DFT results

Task: estimate the r2SCAN+rVV10 result for a 2D sheet of HfSSe (#11) (1-layer slab).
Answer: calculated smallest direct gap 1.126 eV

Task: estimate the DFT-PBEsol result for ZrMoN₂ (#187) (remark: without LO-TO splitting).
Answer: highest zone-center phonon 569 cm-1

Task: estimate the DFT (LDA) result for a neutral Si-on-Hf antisite in HfSiC2 (R3m) (28-atom cell, from the pure elements) (remark: doubtful: it includes the strain energy of another functional's geometry).
Answer: formation energy 0.30 eV

Task: estimate the DFT-PBEsol result for PtIrPd₂Ge₂Si₂ (#6).
Answer: mean distance from Pd to its 10 nearest neighbours 2.693 Å and mean distance from Ir to its 10 nearest neighbours 2.668 Å

Task: estimate the DFT-PBE result for Mg₂ZnO₃ (#71).
Answer: calculated smallest direct gap 3.343 eV

Q: What does vdW-DF-cx give for a sheet of WSSe (P-3m1) (4 layers)?
A: The calculated smallest direct gap is 1.721 eV.
As measured, WSSe (alloy, P63/mmc) has an optical gap of 1.77 eV (1 layer, micro-photoluminescence peak).

Task: estimate the DFT-PBEsol result for CoAu₃ (#221) (remark: not the ground state; doubtful).
Answer: density of states within about 0.4 eV of the Fermi level 1.293 states/eV per atom and spin polarisation near the Fermi level -75.38 %

Q: What does DFT (r2SCAN) give for the (010) facet of YSc₅N₆ (#65) (film 20.4 angstroms in thickness)?
A: The ionization potential is 3.96 eV.

Task: estimate the DFT-PBE result for P substituting for S in S (P3221) (1 in 27).
Answer: lattice constant a 5.225 Å, lattice constant c 4.388 Å, mean distance from the doped site to its 2 nearest neighbours 2.124 Å and change in volume per atom 2.627 %

Q: What does DFT (r2SCAN) give for the (112̄0) facet of SnGe₄C (#156) (film 3.9 angstroms in thickness) (remark: doubtful: it includes the strain energy of another functional's geometry)?
A: The surface energy is 0.42 J/m2.

Q: What does DFT-PBEsol give for a film with its surfaces parallel to the (001) planes of MoFe₂B₄ (ca. 12 Å thick, outermost iron exchanged for vanadium)?
A: The density of states within about 0.2 eV of the Fermi level is 0.669 states/eV per atom, the spin polarisation near the Fermi level is -19.89 % and the largest spin moment on one atom is 0.839 μB.

Q: What does HSE06@PBE give for cubic CsSnCl3 (Pm-3m)?
A: The calculated band gap is 1.13 eV.
In experiments on it, the optical gap is 2.83 eV (at room temperature, by diffuse reflectance, on a powder).